DFT results

Crystal  Symmetry  System  Theory  Remark  Result  experimental value
MgMn2NP  Cmcm  -  GGA-PBEsol  -  density of electronic states g(E) within roughly 0.2 eV on either side of the Fermi level 0.807 states/eV per atom  -
nickel trialuminide  Pmmm  -  r2SCAN meta-GGA  -  density of electronic states g(E) within roughly 0.2 eV on either side of the Fermi level 0.387 states/eV per atom; average Fermi velocity 7.535 10⁵ m/s  -
K2SnBr6  I4/m  on the lattice of K2GeBr6  GGA-PBEsol  doubtful  hole effective mass mh* harmonically averaged over directions 1.310 m_e  -
L12 TiPd3  Pm-3m  -  HSE06 hybrid DFT  -  density of electronic states g(E) within roughly 0.2 eV on either side of the Fermi level 0.235 states/eV per atom; average Fermi velocity 4.649 10⁵ m/s  -
USn  P63/mmc  -  GGA-PBEsol  -  magnetic moment 1.4 μB/atom  -
Al6 As1 N3 P2  Pmm2  -  SevenNet-l3i5 (machine-learned potential)  -  atomic volume 13 Å³/atom  -
FeNi4PdSb  P4/mmm  on the lattice of FePt4PdSb  optPBE-vdW  -  density of electronic states g(E) within roughly 0.4 eV on either side of the Fermi level 0.895 states/eV per atom; largest local spin magnetic moment μ_spin 3.171 Bohr magnetons  -
Au3 Ta1  Pmmn  -  HSE06 hybrid DFT  -  calculated band gap Eg 0.0 eV  -
Ag1 Au8 Si2  C2/m  -  PET-OMAD-S (machine-learned potential)  -  frequency of the lowest Γ-point optical mode (negative values denote imaginary frequencies) 25.92 cm-1  -
N4 Nb2 Ta1 V1  Pmm2  -  PET-MAD-S 1.6 (machine-learned potential)  without LO-TO splitting  highest phonon wavenumber at q = 0 (without LO–TO splitting) 761 cm-1  -
ordered W0.5Mo0.5SSe  P3m1  -  HSE06+D3(BJ)  -  calculated band gap Eg 1.4 eV  W0.5Mo0.5SSe (alloy, P63/mmc): optical gap = 1.74 eV (nanostructure, UV-Vis absorbance)
B2 MgY  -  -  BLYP  -  ΔEf -0.1 eV atom⁻¹  formation enthalpy = -25.2 kJ/mol (powder)
Cu3SbS4  P-43m  on the lattice of Cu3AsS4  HSE06 hybrid DFT  -  density of electronic states g(E) within roughly 0.2 eV on either side of the Fermi level 0.072 states/eV per atom  -
Ga2 Pd4 Sc1 Zn1  I-4m2  -  r2SCAN meta-GGA  -  ρ_calc 9.277 g/cm^3; mean nearest-neighbor separation 2.659 Å; cell parameter a 6.230 Å; length of lattice vector c 12.46 Å  -
Ag2 Au1 Ba3 Mg6 Pt3  Fmm2  (010) in-plane biaxial strain of +1.5%  GGA-PBEsol  -  atomic volume 24 Å³/atom  -
Al1 S1 Zr3  Cmcm  -  HSE06 hybrid DFT  -  density of electronic states g(E) within roughly 0.2 eV on either side of the Fermi level 0.468 states/eV per atom  -
RuPd4Zn5  P4/mmm  -  PET-MAD-S 1.6 (machine-learned potential)  -  frequency of the lowest Γ-point optical mode (negative values denote imaginary frequencies) 60.85 cm-1  -
Ag1 Au1 Ni2 Sn4  P2/m  -  BEEF-vdW  -  ΔEf -0.1 eV atom⁻¹  -
ordered CsRbAuP0.5As0.5  Pm  -  DFT-LDA  -  hole effective mass mh* harmonically averaged over directions 0.965 m_e  -
MgCo2BiO6  R3  -  r2SCAN meta-GGA  -  cell parameter a 5.180 Å; length of lattice vector c 13.00 Å; ρ_calc 7.374 g/cm^3; mean nearest-neighbor separation 1.952 Å; smallest first-neighbour distance of bismuth 2.201 Å; distance from Bi to its farthest first-shell neighbor 2.323 Å  -
S5 Ta1 W1  C2/c  pressure: 1.5 GPa  PET-OMat-S (machine-learned potential)  -  atomic volume 22 Å³/atom  -
Au1 Ca1 Ga6  P4/mmm  pressure: 5 GPa  GGA-PBEsol  -  density of electronic states g(E) within roughly 0.2 eV on either side of the Fermi level 0.227 states/eV per atom  -
Bi1 Rh1 Se1  P2_13  (111) in-plane biaxial strain of +1%  HSE06 hybrid DFT  -  cell parameter a 6.318 Å; ρ_calc 10.30 g/cm^3; mean nearest-neighbor separation 2.593 Å; smallest first-neighbour distance of selenium 2.542 Å; distance from Se to its farthest first-shell neighbor 2.739 Å; perpendicular strain ε⊥ along the (111) normal -0.786 %  unstrained Bi1 Rh1 Se1 (pyrite type, P213): a = 6.283 Å (298 K, ordered), density = 10.47 g/cm³ (298 K, ordered, X-ray density)
Al1 Fe1 Sn1  I4mm  -  r2SCAN meta-GGA  -  ΔEf 0.2 eV atom⁻¹  -